Simulation summary

Compound; Symmetry; Case; Theory; Result; experiment
L12 AuTi3; -; -; MACE-MPA-0 (machine-learned potential); "Hill shear modulus 19.75 GPa; polycrystalline Young's modulus (Hill) 56.54 GPa; C11 142.8 GPa; C12 133.7 GPa; C44 46.19 GPa; Poisson's ratio νH in the Hill approximation 0.431"; -
LuBiO3; P3m1; -; MACE-MPA-0 (machine-learned potential); "Hill shear modulus 21.16 GPa; polycrystalline Young's modulus (Hill) 60.52 GPa; C11 198.0 GPa; C12 151.9 GPa; C13 106.7 GPa; C33 180.5 GPa"; -
MoNbCN; P3m1; -; PET-MAD-S 1.6 (machine-learned potential); "Hill shear modulus 152.1 GPa; polycrystalline Young's modulus (Hill) 383.6 GPa; C11 483.5 GPa; C12 226.9 GPa; C13 104.8 GPa; C33 569.4 GPa"; -
HfTiC2; P4/mmm; -; PET-OMAD-S (machine-learned potential); "Hill shear modulus 159.7 GPa; polycrystalline Young's modulus (Hill) 394.5 GPa; C11 456.1 GPa; C12 183.9 GPa; C13 105.0 GPa; C33 532.5 GPa"; -
CdS; P63mc; on the lattice of CdSe; GGA-PBE; "Hill shear modulus 18.38 GPa; polycrystalline Young's modulus (Hill) 45.11 GPa; C11 53.98 GPa; C12 17.22 GPa; C13 12.11 GPa"; "unstrained CdS (P63mc): C11 = 90.7 GPa, C13 = 51 GPa; unstrained CdS (hexagonal, P63mc): shear modulus = 15 GPa (293 K, polycrystal average from single-crystal data), Young's modulus = 42 GPa (polycrystal, 293 K); unstrained CdS (wurtzite, P63mc): C12 = 50.4 GPa"
wurtzite CdSe; -; -; SevenNet-0 (machine-learned potential); "Hill shear modulus 12.34 GPa; polycrystalline Young's modulus (Hill) 33.88 GPa; C11 61.98 GPa; C12 38.87 GPa; C13 32.67 GPa; C33 67.14 GPa"; shear modulus = 15 GPa (polycrystal, 298 K), Young's modulus = 50 GPa, C11 = 74.6 GPa, C12 = 45.2 GPa (hexagonal, single crystal, constant electric field), C13 = 39.3 GPa (single crystal, 298 K), C33 = 83.6 GPa (single crystal, 298 K)
FeBi2ScO6; R3; -; PET-OMat-S (machine-learned potential); "Hill shear modulus 48.33 GPa; polycrystalline Young's modulus (Hill) 125.4 GPa; C11 206.1 GPa; C12 105.2 GPa; C13 50.42 GPa; C33 141.4 GPa"; -
Ba3NP; Pm-3m; in the Sr3NP lattice; GGA-PBEsol; "Hill shear modulus 29.42 GPa; polycrystalline Young's modulus (Hill) 79.56 GPa; C11 145.7 GPa; C12 61.83 GPa; C44 23.13 GPa; Poisson's ratio νH in the Hill approximation 0.352"; -